At the r2SCAN meta-GGA level, PtOsSi(001) surface in Pnma shows a surface energy γ of 2.11 J m-2. At the r2SCAN meta-GGA level, Y3O4Br in Cmcm shows an energy of the self-trapped hole level above the valence band maximum of 1.56 eV and a hole self-trapping energy of 0.57 eV. At the r2SCAN meta-GGA level, otavite (CdCO3) in R-3c shows a cell volume per atom of 11.5 Å³/atom. In the lab, CdCO3 (R-3c) shows a volume of 11.39 Å³/atom (diffraction). At the r2SCAN+rVV10 level, the (001) surface of BiNbO3Cl2 in C2/m shows an ionization potential (semilocal DFT) of 7.03 eV and a CBM depth below vacuum (semi-local functional) of 5.81 eV.